Calculated properties

Sb2S3 (diantimony trisulfide) [C2/m, monoclinic], two-dimensional crystal, 2-layer slab by PBE+D3(BJ) -> ionization potential 5.85 eV
C54 titanium digermanide(100), 3.8 Å slab by PBEsol -> surface energy 1.65 J/m^2
NbVC [P3m1], neutral V-on-Nb antisite, 27-atom cell, from the pure elements by PBE (remark: doubtful: it includes the strain energy of another functional's geometry) -> formation energy E_f -0.07 eV
ZnGeN2 (zinc germanium dinitride) [R3m, rhombohedral], (11-20) surface, 9.7 Å slab by PBE -> mean nearest-neighbor separation 1.866 angstrom, film thickness measured between the outermost atomic centers 8.676 angstrom, shortest nearest-neighbor distance 1.755 angstrom
NaLiHfWO6 [R3] by HSEsol -> calculated Eg 3.94 eV
MoCrC2 [P-3m1, trigonal] by PBEsol -> softest optical mode frequency at q = 0 (negative if unstable) 250.5 1/cm
orthorhombic LaScO3 [Pnma] by MACE-MPA-0+D3(BJ) (machine-learned potential) -> cell volume per atom 13.3 Å³/atom; vs observed: volume = 13.31 Å³/atom (diffraction)
Pt3Si2 [Cmcm, orthorhombic] by MACE-MPA-0 (machine-learned potential) -> modulus of rigidity (Hill average) 63.10 GPa, Hill-averaged Young's modulus 171.9 GPa, max. Γ phonon freq. (computed cell) 358.9 1/cm, Poisson's ratio νH in the Hill approximation 0.362, polycrystalline P-wave velocity 4.575 km/s, polycrystalline transverse sound velocity 2.126 km/s
Cd4P6ICl [C2] by PBE -> mean clamped-ion dielectric constant 9.572, long-wavelength index of refraction (isotropic average) 3.094
SnSiGe2 [I-42d], (110) surface, 4.2 Å film, hydrogen-capped by GLLB-SC -> calculated minimum direct band gap 2.924 eV
wurtzite AlN [P63mc], (10-10) surface, 5.4 Å film by PBE+D4 -> ionization potential 5.63 eV; vs observed: AlN (P63mc): ionisation energy = 9.5 eV (air-exposed epitaxial film, unchanged after sputter and anneal, synchrotron ARUPS)
Co2AgCu [P4mm, tetragonal] by r2SCAN -> calculated Eg 0.00 eV